Calculated properties

Within GW (G0W0@PBEsol), trigonal CdZn2S3 (cadmium zinc sulfide) [P3m1, #156] ((0001) in-plane biaxial strain of -2.4%) is found to have a calculated energy band gap of 2.15 eV.

tetragonal NaGa2 intermetallic [I4/mmm, #139] was studied in MACE-MPA-0 (machine-learned potential) (remark: doubtful: it relaxed to a cell whose proportions differ from the given one's by over 8%), where its formation energy equals -0.07 eV atom⁻¹.

orthorhombic Al2TiO5 (aluminum titanium oxide) [Cmc21, #36] was studied in GGA-PBEsol (remark: doubtful), where its m_e* equals 2.75 m_0.

Within HSE06, zinc-blende CdS is found to have a calculated lowest direct bandgap of 2.081 eV. Experiment gives CdS (F-43m) a band gap of 2.42 eV (sphalerite, 298 K).

Ti6AlN7 [C2/m] was studied in optB88-vdW, where its mean density of states in a window of roughly ±0.4 eV centred on E_F equals 0.367 states/eV per atom.

A sheet of MoS2 was studied in BLYP, where its electron affinity χ equals 4.34 eV.

Within r²SCAN, half-Heusler TiPtGe [F-43m] (-0.5% biaxial strain in the (111) plane) (remark: without LO-TO splitting) is found to have a top zone-centre optical mode of 252 cm-1.

Within r²SCAN, zinc-blende Si0.5Ge0.5 is found to have a V/N of 21.3 Å³/atom.

Within GGA-PBE, Ru5Co [P-3m1] is found to have a V/N of 13.4 Å³/atom.

monoclinic ordered AlP0.75As0.25 [Cm, #8] was studied in GGA-PBE, where its V/N equals 21.5 Å³/atom.

NbWCN [Pmm2] (-4.5% biaxial strain in the (010) plane, other dimensions held) was studied in GGA-PBEsol, where its lowest optical phonon frequency at Γ (imaginary shown as negative) equals 222.9 cm-1.

trigonal FeCo3Pd2 intermetallic [P3m1, #156] was studied in LDA, where its mean density of states in a window of roughly ±0.4 eV centred on E_F equals 1.144 states/eV per atom, its spin polarization near the Fermi level equals -34.04 % and its maximum spin magnetic moment on a single atom equals 2.743 μB.

Within HSEsol, cubic SnS2 (tin sulfide) [Fd-3m, #227] is found to have a calculated lowest direct bandgap of 2.103 eV. Experimentally, SnS2 (P-3m1) has a smallest direct gap of 2.88 eV (optical measurement).

tetragonal YSc2InN4 (yttrium scandium indium nitride) [I4/mmm, #139] (under uniaxial strain of -4.5% in the [110] direction, other dimensions fixed) was studied in GGA-PBE, where its strain energy equals 30.03 meV per atom and its uniaxial stress (+ tensile, − compressive) equals -17.27 GPa.

Within SevenNet-0 (machine-learned potential), rhombohedral CaNi4O8 (calcium nickel oxide) [R-3m, #166] is found to have a V/N of 12.3 Å³/atom.

Within r2SCANh, InGaP2 [P3m1] is found to have a calculated lowest direct bandgap of 1.581 eV. Experimentally, InGaP2 (alloy, F-43m) has a band gap of 1.9 eV (295 K).

Within PET-OMat-S (machine-learned potential), orthorhombic SnZr3O8 (tin zirconium oxide) [Amm2, #38] is found to have a V/N of 11.7 Å³/atom.

Fe5Co4Pt [P4/mmm] was studied in SevenNet-0 (machine-learned potential) (remark: doubtful: it relaxed to a cell whose proportions differ from the given one's by over 8%), where its lowest optical phonon frequency at Γ (imaginary shown as negative) equals 46.26 cm-1.

Zr4CdAlC2 [P-6m2] was studied in LDA (remark: doubtful: it includes the strain energy of another functional's geometry), where its formation energy equals -0.66 eV atom⁻¹.

Within GGA-PBEsol, hexagonal Ag3Ca3P2As [P-6, #174] (under uniaxial strain of -3% in the [1-100] direction, other dimensions fixed) is found to have a mean distance to the closest neighbouring atom of 2.692 Å, a minimum distance from Ag to its nearest neighbors of 2.570 Å and a maximum distance from Ag to its first-shell neighbors of 3.313 Å.

trigonal Zn3SeTe2 [P3m1, #156] was studied in r2SCAN+D3(BJ), where its directionally averaged hole effective mass (harmonic mean) equals 0.273 m_0.

rhombohedral Ti4MoN5 (titanium molybdenum nitride) [R-3m, #166] (uniaxially strained by +3% along [0001]) was studied in r²SCAN, where its calculated energy band gap equals 0.00 eV.

Within RPBE, rutile-type SiO2 is found to have a m_e* of 0.41 m_0. Experiment gives SiO2 (amorphous) an electron mass of 0.5 m_e (film, tunnelling effective mass, thermally grown thin oxide, Fowler-Nordheim tunnelling).

Within GGA-PBEsol, cubic LiZnP (lithium zinc phosphide) [F-43m, #216] (uniaxially strained by +2.25% along [110]) (remark: without LO-TO splitting) is found to have a top zone-centre optical mode of 377 cm-1. In the lab, unstrained LiZnP (F-43m) shows a highest zone-centre phonon of 363 cm⁻¹ (Raman scattering).

HfMoSi [Pnma] (+3% biaxial strain in the (001) plane) was studied in GGA-PBEsol (remark: doubtful), where its strain energy equals 32.45 meV per atom.

Within GGA-PBEsol, rhombohedral ordered Hf0.4Zr0.4Ti0.2S2 [R-3m, #166] is found to have a formation energy of -1.30 eV atom⁻¹.

Within GGA-PBEsol, rhombohedral CaNd2FeO6 (calcium neodymium iron oxide) [R-3, #148] is found to have a maximum spin magnetic moment on a single atom of 2.784 μB.

monoclinic Te [C2/m, #12] was studied in revTPSS (remark: doubtful), where its mean density of states in a window of roughly ±0.2 eV centred on E_F equals 0.116 states/eV per atom.

Within PBE+D3(BJ), trigonal ordered GaTe0.25Se0.5S0.25 [P3m1, #156] (uniaxially strained by -1% along [11-20]) is found to have a strain energy of 0.715 meV per atom and a uniaxial stress (+ tensile, − compressive) of -0.839 GPa.

trigonal InGa2Sb3 (indium gallium antimonide) [P3m1, #156] was studied in PET-OMat-S (machine-learned potential), where its lowest optical phonon frequency at Γ (imaginary shown as negative) equals 23.72 cm-1.

Within r²SCAN, monoclinic MoFePSb [Pm, #6] (remark: doubtful: it includes the strain energy of another functional's geometry) is found to have a formation energy of -0.07 eV atom⁻¹.

GaAs (gallium arsenide) ((001) in-plane biaxial strain of +1%) was studied in rev-vdW-DF2, where its strain energy equals 1.482 meV per atom and its avg. in-plane stress (+ = tension) equals 0.992 GPa.